{"formula": "Ge4SSe3", "sg": "Pm", "xc": "HSE06@PBE", "calculated band gap [eV]": 1.58, "experiment": "GeS0.25Se0.75 (alloy, Pnma): band gap 1.27 eV (nanostructure, diffuse reflectance)"}
{"formula": "ScCrO3", "sg": "R3c", "case": "spins ferromagnetic", "xc": "HSEsol", "calculated band gap [eV]": 4.03}
{"formula": "PbGe9", "sg": "Imm2", "case": "-4.5% uniaxial strain along [100], other dimensions held", "xc": "GGA-PBEsol", "calculated band gap [eV]": 0.00}
{"formula": "AgCuSnBi", "sg": "P3m1", "xc": "r²SCAN", "calculated band gap [eV]": 0.00}
{"formula": "SnWO5", "sg": "I4mm", "xc": "GGA-PBE", "calculated band gap [eV]": 1.80}
{"formula": "LaHg2", "sg": "P6/mmm", "case": "on the lattice of LaGa2", "xc": "LDA", "calculated band gap [eV]": 0.00}
{"formula": "K2MgHfO4", "sg": "C2/m", "xc": "GGA-PBE", "calculated band gap [eV]": 3.74}
{"formula": "rhombohedral GeSe", "sg": "R3m", "xc": "GW (G0W0 from PBE)", "calculated band gap [eV]": 0.58, "experiment": "GeSe (orthorhombic): band gap 1.2 eV (approximate value)"}
{"formula": "Si2GeSn", "sg": "P-4m2", "case": "+0.5% biaxial strain in the (110) plane", "xc": "r²SCAN", "calculated band gap [eV]": 0.35}
{"formula": "LiNbO2", "sg": "P63/mmc", "case": "-0.5% biaxial strain in the (11-20) plane", "xc": "GW (G0W0 from PBE)", "calculated band gap [eV]": 2.39}
{"formula": "Ge3Si7", "sg": "Imm2", "case": "+1.5% biaxial strain in the (001) plane", "xc": "rVV10", "calculated band gap [eV]": 0.35, "experiment": "Si0.7Ge0.3 (alloy, amorphous): optical gap 1.55 eV (film, hydrogenated (a-Si1-xGex:H), glow discharge)"}
{"formula": "WC", "sg": "Fm-3m", "case": "-1% biaxial strain in the (110) plane", "xc": "GGA-PBE", "calculated band gap [eV]": 0.00, "experiment": "unstrained WC (cubic, Fm-3m): band gap 0 eV (a metal, no gap)"}
{"formula": "Nb3CB2", "sg": "Amm2", "xc": "GGA-PBEsol", "calculated band gap [eV]": 0.00}
{"formula": "Ga", "sg": "Im-3m", "xc": "PBE+D3", "calculated band gap [eV]": 0.00, "experiment": "Ga (Cmce): band gap 0 eV (a metal, no gap)"}
{"formula": "α-CsSnI3", "case": "-1% uniaxial strain along [001]", "xc": "HSE", "calculated band gap [eV]": 0.79}
{"formula": "Ga2AsSb", "sg": "Pmc21", "case": "+2% uniaxial strain along [100]", "xc": "GGA-PBE", "calculated band gap [eV]": 0.00, "experiment": "unstrained GaAs0.5Sb0.5 (alloy, F-43m): band gap 0.81 eV"}